trigonal Se [No. 154], +4.5% [1-100]/[0001] shear strain
functional: PBE+D3(BJ)
remark: without LO-TO splitting
highest phonon wavenumber at q = 0 (without LO–TO splitting): 206 cm⁻¹
experimental value: unstrained Se (P3221): highest zone-centre phonon = 237 cm⁻¹ (Raman-active A1 mode)

Na2TaNbO6 [Pm]
functional: BLYP
calculated min. direct gap: 2.258 eV

Sn<sub>2</sub>Al<sub>5</sub> [No. 139]
functional: SevenNet-l3i5 (machine-learned potential)
average volume per atom: 19.9 Å³/atom

ordered In<sub>0.25</sub>Ga<sub>0.75</sub>P<sub>0.75</sub>Sb<sub>0.25</sub> [No. 25], +1.2% uniaxial strain parallel to [100]
functional: GGA-PBE
maximum first-shell P–neighbour separation r<sub>max</sub>: 2.585 Å
⟨ε<sub>⊥</sub>⟩: -0.255 %

ordered CdS<sub>0.25</sub>Se<sub>0.5</sub>Te<sub>0.25</sub> [No. 25], +1% uniaxial strain parallel to [010]
functional: GGA-PBEsol
energy difference ΔE with respect to the unstrained lattice: 0.340 meV per atom
uniaxial stress σ (positive in tension): 0.436 GPa

Sn2PbSi [Pmm2]
functional: PET-OMat-S (machine-learned potential)
average volume per atom: 33.8 Å³/atom

ordered HgSe<sub>0.2</sub>Te<sub>0.8</sub> [No. 82]
functional: PET-OMat-S+D3(BJ) (machine-learned potential)
average volume per atom: 34.0 Å³/atom

RhCu [No. 51], -2.4% uniaxial strain parallel to [010]
functional: GGA-PBEsol
magnetization M: 0.31 μB/atom